{"compound": "GaAlP2", "space_group": "R3m", "system": "on the lattice of GaAlAs2", "method": "PBE", "lowest optical phonon frequency at Γ (imaginary shown as negative) [cm-1]": 102.4}
{"compound": "SnAg2Cd", "space_group": "F-43m", "method": "PET-OMat-S (machine-learned potential)", "lowest optical phonon frequency at Γ (imaginary shown as negative) [cm-1]": 58.82}
{"compound": "Mo3Co8Al", "space_group": "R3m", "method": "PET-OMat-S (machine-learned potential)", "lowest optical phonon frequency at Γ (imaginary shown as negative) [cm-1]": -46.91}
{"compound": "ordered Ge0.5Si4.5C", "space_group": "Pm", "method": "PET-OMAD-S (machine-learned potential)", "lowest optical phonon frequency at Γ (imaginary shown as negative) [cm-1]": 90.68}
{"compound": "InGa2P2As", "space_group": "Imm2", "method": "PET-MAD-S 1.6 (machine-learned potential)", "lowest optical phonon frequency at Γ (imaginary shown as negative) [cm-1]": 66.41}
{"compound": "Li2NbBiO6", "space_group": "R-3", "system": "-3% biaxial strain in the (11-20) plane, other dimensions held", "method": "PBEsol", "lowest optical phonon frequency at Γ (imaginary shown as negative) [cm-1]": 96.26}
{"compound": "Co3Rh3WTi", "space_group": "P-4m2", "method": "SevenNet-0 (machine-learned potential)", "lowest optical phonon frequency at Γ (imaginary shown as negative) [cm-1]": 80.92}
{"compound": "SiO2", "space_group": "Ama2", "system": "-2% equibiaxial strain in (100)", "method": "PBEsol", "lowest optical phonon frequency at Γ (imaginary shown as negative) [cm-1]": 33.13, "relative permittivity εr (electronic contribution, averaged over directions)": 2.248, "orientationally averaged refractive index in the long-wavelength limit": 1.499, "expt.": "unstrained SiO2 (amorphous): electronic permittivity 2.13 (293 K, square of refractive index), refractive index 1.458 (fibre core)"}
{"compound": "LaOBiS2", "space_group": "P4/nmm", "system": "+1.5% uniaxial strain along [110]", "method": "r2SCAN+rVV10", "lowest optical phonon frequency at Γ (imaginary shown as negative) [cm-1]": -102.3}
{"compound": "α′-Ag3In", "space_group": "Pm-3m", "system": "-0.8% biaxial strain in the (111) plane", "method": "PET-OMAD-S (machine-learned potential)", "lowest optical phonon frequency at Γ (imaginary shown as negative) [cm-1]": 90.21}
{"compound": "wurtzite InAs", "method": "PBE", "lowest optical phonon frequency at Γ (imaginary shown as negative) [cm-1]": 37.68}
{"compound": "ReMoW2S8", "space_group": "Pmm2", "method": "GFN1-xTB (tight binding)", "remark": "doubtful: it relaxed to a cell whose proportions differ from the given one's by over 8%", "lowest optical phonon frequency at Γ (imaginary shown as negative) [cm-1]": 20.24}
{"compound": "ordered GaAs0.75P0.25", "space_group": "P-43m", "method": "PBE", "lowest optical phonon frequency at Γ (imaginary shown as negative) [cm-1]": 78.73}
{"compound": "BiSnCuNi", "space_group": "Pmm2", "method": "PET-OMat-S (machine-learned potential)", "lowest optical phonon frequency at Γ (imaginary shown as negative) [cm-1]": 50.52}
{"compound": "zinc blende InP", "space_group": "F-43m", "system": "+1.2% equibiaxial strain in (001)", "method": "SevenNet-l3i5+D3(BJ) (machine-learned potential)", "lowest optical phonon frequency at Γ (imaginary shown as negative) [cm-1]": 333.8}
{"compound": "InS", "space_group": "P-6m2", "method": "PBE+D3(BJ)", "lowest optical phonon frequency at Γ (imaginary shown as negative) [cm-1]": 21.81}
{"compound": "rock-salt SrS", "space_group": "Fm-3m", "system": "+3% uniaxial strain along [001], other dimensions held", "method": "WC", "lowest optical phonon frequency at Γ (imaginary shown as negative) [cm-1]": 151.6}
{"compound": "Si2N2O", "space_group": "Cmc21", "system": "-0.5% uniaxial strain along [001]", "method": "PBE", "lowest optical phonon frequency at Γ (imaginary shown as negative) [cm-1]": 177.9, "relative permittivity εr (electronic contribution, averaged over directions)": 3.363, "orientationally averaged refractive index in the long-wavelength limit": 1.834, "expt.": "unstrained Si2N2O (Cmc21): refractive index 1.74 (at 589 nm, least principal value)"}
{"compound": "MoHfN2", "space_group": "P-6m2", "method": "SevenNet-0 (machine-learned potential)", "lowest optical phonon frequency at Γ (imaginary shown as negative) [cm-1]": 72.69}
{"compound": "Hg2CdSeTe2", "space_group": "P3m1", "system": "[1-100]–[11-20] shear strain: +5.4%", "method": "r²SCAN", "lowest optical phonon frequency at Γ (imaginary shown as negative) [cm-1]": 18.68}
{"compound": "WTaC2", "space_group": "P4/mmm", "system": "+1.5% biaxial (001) strain at constant perpendicular cell length", "method": "PET-OMAD-S (machine-learned potential)", "lowest optical phonon frequency at Γ (imaginary shown as negative) [cm-1]": -68.01}
{"compound": "NbTe2", "system": "free-standing 2D crystal", "method": "SevenNet-l3i5 (machine-learned potential)", "lowest optical phonon frequency at Γ (imaginary shown as negative) [cm-1]": 71.73}
{"compound": "omega-Ta", "space_group": "P6/mmm", "method": "EAM (force field)", "lowest optical phonon frequency at Γ (imaginary shown as negative) [cm-1]": -104.8}
{"compound": "NbInC2", "space_group": "P63mc", "method": "PET-OMat-S+D3(BJ) (machine-learned potential)", "lowest optical phonon frequency at Γ (imaginary shown as negative) [cm-1]": 49.05}